Simulation summary

- Nb$_{5}$Be$_{2}$Si [I4/mcm]: DFT (r2SCAN) density 7.03 g/cm3, formation energy with respect to competing phases -26 meV/atom, atomisation energy per atom 5.92 eV/atom, electronic DOS g(E$_{F}$) 0.73 per eV per atom
- Ge$_{3}$TeSe$_{2}$ [R3m]: hybrid DFT (HSE06) calculated smallest direct gap 0.20 eV
- Mn$_{3}$Fe$_{3}$Si$_{2}$ [I2$_{1}$3]: DFT-PBE calculated electronic band gap 0.0 eV
- BiGaIrO$_{6}$ [P312]: DFT (r2SCAN) density 8.38 g/cm3, atomisation energy per atom 4.50 eV/atom
- Mn$_{2}$MoO$_{5}$ [I4$_{1}$/amd], transition: Néel: r²SCAN+U fit to orders, mean field mean-field Néel temperature T_N from energy mapping 81 K
- P2S2I4 [C2/m]: r²SCAN+D4 mean atomic volume 39 Å3/atom
- MgSeO$_{3}$·H$_{2}$O [P1]: r²SCAN+U density 3.02 g/cm3
- ScOF [Pmmn]: HSE06+D3 net magnetization 0.0 μB/atom
- YbRu2P2 [I4/mmm]: DFT (r2SCAN) mean atomic volume 16 Å3/atom
- Ni$_{3}$PtB [Pm-3m]: DFT (r2SCAN) mean atomic volume 11 Å3/atom
- WO$_{3}$ [R3]: r²SCAN+D4 net magnetization 0.0 μB/atom
- NaNi$_{3}$O$_{6}$ [Cm]: DFT (r2SCAN) density 4.25 g/cm3, formation energy with respect to competing phases 21 meV/atom, atomisation energy per atom 4.36 eV/atom, electronic DOS g(E$_{F}$) 0.46 per eV per atom
- Tl$_{2}$MgF$_{6}$ [Imma]: DFT (r2SCAN) density 5.72 g/cm3, formation energy with respect to competing phases 32 meV/atom, atomisation energy per atom 3.83 eV/atom
- B$_{5}$P$_{3}$S$_{3}$ [Pmm2]: DFT (r2SCAN) E$_{f}$ -0.4 eV/atom
- Na3TiSb2 [Ibam]: DFT (r2SCAN) mean atomic volume 29 Å3/atom
- ZnHfS$_{3}$ [P3m1]: r²SCAN+rVV10 calculated electronic band gap 0.1 eV
- Cu$_{2}$InGaSe$_{4}$ [I-4]: HSEsol calculated smallest direct gap 1.12 eV, density 5.75 g/cm3, formation energy with respect to competing phases 3 meV/atom
- Li$_{2}$(IO$_{3}$)$_{2}$(O$_{2}$) [P1]: DFT-PBEsol mean atomic volume 15 Å3/atom [experiment: Li2(IO3)2(O2) (P21/c): volume 14.40 Å³/atom (diffraction)]
- Na$_{3}$AgSe$_{2}$ [R-3c]: DFT (r2SCAN) mean atomic volume 26 Å3/atom
- PrRe$_{2}$Si$_{2}$ [Imma]: DFT-PBE E$_{f}$ -0.5 eV/atom
- pyrochlore Hg$_{2}$Ni$_{2}$OF$_{6}$: r²SCAN+U maximal altermagnetic spin-splitting energy 0.26 eV, avg. altermagnetic splitting ΔE$_{avg}$ 0.041 eV, energy of the lowest non-altermagnetic order relative to the lowest altermagnetic order 0.2 meV per magnetic atom
- GeAs$_{2}$Te$_{4}$ [C2/m]: r²SCAN+rVV10 density 6.06 g/cm3, formation energy with respect to competing phases 15 meV/atom, atomisation energy per atom 2.90 eV/atom [experiment: GeAs2Te4 (trigonal, R-3m): density 6.26 g/cm³ (X-ray density)]
- Y2Co2Al [Immm], no spin: DFT (r2SCAN) density 5.84 g/cm3, atomisation energy per atom 4.49 eV/atom, electronic DOS g(E$_{F}$) 0.85 per eV per atom
- Cs$_{2}$FeTiO$_{4}$ [I-4]: DFT-PBE calculated smallest direct gap 0.27 eV